First-principles data

Formula & Space group & Case & Method & Remark & Result & experiment \\
\hline
Si2GeC & Cm, no. 8 & - & PBEsol & - & average DOS within approximately ±0.2 eV of the Fermi level 0.141 states/eV per atom & - \\
W3Ni2 & Immm & on the lattice of Fe3Ni2 & PBE & - & average DOS within approximately ±0.2 eV of the Fermi level 0.727 states/eV per atom & - \\
Ti-W-Ru compound TiW4Ru5 & P4/mmm, no. 123 & +2.4% biaxial strain in the (001) plane & WC & - & average DOS within approximately ±0.2 eV of the Fermi level 0.908 states/eV per atom & - \\
Zn-Li compound ZnLi & Pm-3m, no. 221 & - & WC & - & average DOS within approximately ±0.2 eV of the Fermi level 0.311 states/eV per atom; mean Fermi velocity ⟨vF⟩ 10.52 10⁵ m/s; VRH shear modulus G 17.16 GPa; VRH-averaged elastic modulus E 44.87 GPa; C11 41.03 GPa; C12 37.66 GPa & - \\
C15 Zn2Hf & Fd-3m, no. 227 & - & PBE & - & average DOS within approximately ±0.2 eV of the Fermi level 1.144 states/eV per atom & - \\
Fe-Co-Ni compound FeCoNi2 & Pmm2, no. 25 & -1% uniaxial strain along [001] & optB86b-vdW & - & average DOS within approximately ±0.2 eV of the Fermi level 1.035 states/eV per atom; mean Fermi velocity ⟨vF⟩ 2.618 10⁵ m/s; spin polarization near EF -66.57 %; maximum local spin moment 2.557 μ_B; E_strain 0.836 meV/atom; σ (uniaxial, tension positive) -2.580 GPa & - \\
GaGe2InTe5 & P3m1, no. 156 & on the lattice of ScGe2InTe5 & r2SCAN & - & average DOS within approximately ±0.2 eV of the Fermi level 0.280 states/eV per atom & - \\
purple plague (AuAl2) & Fm-3m & - & r2SCAN & - & average DOS within approximately ±0.2 eV of the Fermi level 0.293 states/eV per atom; mean Fermi velocity ⟨vF⟩ 11.24 10⁵ m/s; Tm 1417 K & melting point 1333 K \\
Mo-Co compound MoCo9 & P-6m2, no. 187 & - & PBEsol & - & average DOS within approximately ±0.2 eV of the Fermi level 0.937 states/eV per atom; spin polarization near EF -42.00 %; maximum local spin moment 1.658 μ_B & - \\
Mn-Fe-Co-Ni compound MnFeCoNi & Amm2, no. 38 & - & PBEsol & - & average DOS within approximately ±0.2 eV of the Fermi level 0.954 states/eV per atom; spin polarization near EF -60.75 %; maximum local spin moment 3.217 μ_B & - \\
BaSb2 (barium antimonide) & C2/m, no. 12 & - & PBEsol & doubtful & average DOS within approximately ±0.2 eV of the Fermi level 0.268 states/eV per atom & - \\
Nb2SiN & P4/mmm, no. 123 & - & PBE & - & average DOS within approximately ±0.2 eV of the Fermi level 0.618 states/eV per atom; mean Fermi velocity ⟨vF⟩ 5.432 10⁵ m/s & - \\
zinc-blende niobium nitride & - & - & PBE & - & average DOS within approximately ±0.2 eV of the Fermi level 0.704 states/eV per atom; mean Fermi velocity ⟨vF⟩ 3.628 10⁵ m/s & - \\
ZrPbSi3Ge5 & P1 & - & LDA & - & average DOS within approximately ±0.2 eV of the Fermi level 0.380 states/eV per atom & - \\
Bi4P (bismuth phosphide) & I4/mmm, no. 139 & - & PBE+D3 & doubtful: the k-mesh, or the interpolation on it, may be too coarse & average DOS within approximately ±0.2 eV of the Fermi level 0.564 states/eV per atom & - \\
Ag-Bi compound Ag3Bi & Pmm2, no. 25 & on the lattice of Ag3Sb & LDA & - & average DOS within approximately ±0.2 eV of the Fermi level 0.280 states/eV per atom; mean Fermi velocity ⟨vF⟩ 10.03 10⁵ m/s & - \\